Formula; Space group; Theory; Result; experiment
triclinic C7H7Cl2NO2S; P-1; DFT-HSE06; calculated E_g 4.50 eV; -
neptunite (KNa2LiFe2Ti2Si8O24); -; DFT-HSE06; calculated smallest direct gap 2.53 eV; -
triclinic MgCr2Sb2(PO4)4; P-1; r2SCAN+U; "stiffness matrix element C44 29.3 GPa; stiffness matrix element C55 24.9 GPa; stiffness matrix element C66 24.4 GPa; stiffness matrix element C14 -7.1 GPa; stiffness matrix element C15 -7.8 GPa; stiffness matrix element C16 9.3 GPa"; -
HfZr3N4; R-3m; DFT-r2SCAN; "stiffness matrix element C11 471 GPa; stiffness matrix element C12 149 GPa; stiffness matrix element C13 183 GPa; stiffness matrix element C33 432 GPa; stiffness matrix element C44 194 GPa; stiffness matrix element C14 -47.0 GPa"; -
monoclinic yttrium chloride (YCl3); C2/m; r2SCAN+rVV10; "valence-band density-of-states effective mass 3.0 m0; valence-band effective DOS at 300 K 1.3e+20 cm⁻³; VB1–VB2 splitting 0.19 eV"; -
ZnCr2O(PO4)2; Pnma; r2SCAN+U; "oxygen 2p occupation number per atom 5.0; centroid of the occupied O 2p PDOS (E_VBM = 0) -4.63 eV"; -
sanguite (potassium copper trichloride); -; DFT-r2SCAN; atomic volume 24.3 Å3/atom; volume = 24.06 Å³/atom (diffraction)
monoclinic stannous pyrophosphate (Sn2P2O7); C2/c; r2SCAN+rVV10; "valence-band density-of-states effective mass 0.78 m0; valence-band effective DOS at 300 K 1.7e+19 cm⁻³; VB1–VB2 splitting 0.14 eV"; -
rhombohedral magnesium arsenide (Mg3As2); R-3c; DFT-HSE06; calculated E_g 1.52 eV; Mg3As2 (cubic, Ia-3): band gap = 2.6 eV
tetragonal LiTl2AgTe4; I-4; r2SCAN+rVV10; "m*_DOS (electrons) 0.073 m0; CB effective density of states at 300 K 5e+17 cm⁻³; energy distance from the lowest conduction band to the next 0.97 eV; hole mass 0.60 m0; valence-band density-of-states effective mass 1.7 m0; valence-band effective DOS at 300 K 5.8e+19 cm⁻³"; -
tetragonal Ca2Ir4ZnSi3; P-4m2; DFT-r2SCAN; "ε_2^inter(0.5 eV) 56; ε_2^inter(0.75 eV) 49; ε_2^inter(1 eV) 31; ε_2^inter(1.25 eV) 31; ε_2^inter(1.5 eV) 23; ε_2^inter(2 eV) 19"; -
orthorhombic Zr2TiRh3; Immm; DFT-r2SCAN; bulk modulus B 182 GPa; -